Calculated properties

PtBa6S5 (space group C2/m), V_Ba^{0} (site 2 of 2), 36-atom supercell, referenced to the pure elements by DFT (LDA) (remark: doubtful: it includes the strain energy of another functional's geometry) -> E_form 7.86 eV
Cr5W4 (space group I4/mmm), V_Cr^{0} (14-fold site), in the chromium-rich limit, using a cell of 27 atoms by DFT-PBEsol -> E_form 2.74 eV
W4VO12 (space group I4/mmm), Vac_O^{0} (2-fold site), 34-atom supercell by DFT-r2SCAN -> average outward movement of the atoms coordinating the defect site 0.159 Å, largest displacement magnitude among host-lattice atoms 1.250 Å
Sn2MgO3 (space group Pmm2) by HISS+SOC -> calculated direct gap Eg,dir 2.475 eV
BiAlS2 (space group P2/c), (010)-oriented surface, 10.5 Å thin film by DFT-PBEsol -> surface energy σ 0.54 J m-2
Cu2Sc3 (space group P4/mmm), (110)-oriented surface, 9.1 Å thin film by DFT-r2SCAN -> electronic density of states near the Fermi level (within about 0.2 eV) 1.092 states/eV per atom
Sr2MgAu4In3 (space group C222), Pt substituting for Au (site 1 of 3), 1 in 12 by vdW-DF-C09 -> electronic density of states near the Fermi level (within about 0.4 eV) 0.480 states/eV per atom
HfRhSi, (100) film, about 13 Å thick, with Nb for the outermost Hf by MS-PBEl -> electronic density of states near the Fermi level (within about 0.2 eV) 0.541 states/eV per atom, spin polarization around the Fermi energy 10.01 %, maximum spin magnetic moment on a single atom 0.486 μ_B
FeMnB2 (space group I4_1md) by DFT-PBEsol -> magnetic moment per atom 0.82 μB per atom [observed: FeMnB2 (alloy, Pnma): saturation moment per atom = 0.6816 μB (magnetometry)]
Y4Si3GeO14 (space group P2_1) by DFT-PBEsol -> volume per atom 12.3 Å3/atom
YF3 (space group P-3c1) by DFT-HSE06 -> calculated E_gap 9.98 eV
KRb4H5 (space group R-3m), (11-20)-oriented surface, 8.3 Å thin film by HISS -> electron affinity 0.66 eV
La2NiSn4 (space group Amm2), (010) surface, 6.8 Å film by DFT-r2SCAN -> surface energy σ 1.10 J m-2
Al2Mo3Ti3 (space group R32), C_i^{0}, 32-atom supercell, referenced to the pure elements by DFT-PBEsol -> E_form 0.77 eV
Ag3Pd (space group P6_3/mmc), (10-10)-oriented surface, 9.8 Å thin film by r²SCAN+D3(BJ) (remark: doubtful) -> electronic density of states near the Fermi level (within about 0.2 eV) 0.319 states/eV per atom
Ti5Mg (space group P-6m2), (11-20)-oriented surface, 5.8 Å thin film by HISS (remark: doubtful: it includes the strain energy of another functional's geometry) -> surface energy σ 1.82 J m-2